Simulation summary

At the optB88-vdW level, an ultrathin sheet of graphite (C) (P63/mmc) (2L) (remark: doubtful) shows a work function Φ of 4.41 eV. In experiments on C (graphene, P63/mmc), the work function is 4.34 eV (monolayer, film).
According to rev-vdW-DF2, a phosphorus dopant on a selenium site (P_Se) (site 7 of 8) in Ta3MoSe8 (Cm) (12.5% P-doped) has an electronic density of states near the Fermi level (within about 0.4 eV) of 0.586 states/eV per atom.
According to PBEsol, the (001) surface of B20 NiSi (P213) (11.2 Å film) has a work function Φ of 4.77 eV. Experimentally, NiSi (Pnma) has a work function of 4.82 eV.
According to HSE06, a nitrogen dopant on an oxygen site (N_O) (site 6 of 6) in MgSnGeO5 (Amm2) (site fraction 1/30) has a calculated widest gap in the density of states around E_F of 3.240 eV, a calculated occupied-unoccupied gap of 3.240 eV, a net spin magnetic moment per cell of 1 μ_B and a largest single-site spin moment (m_max) of 0.669 μ_B.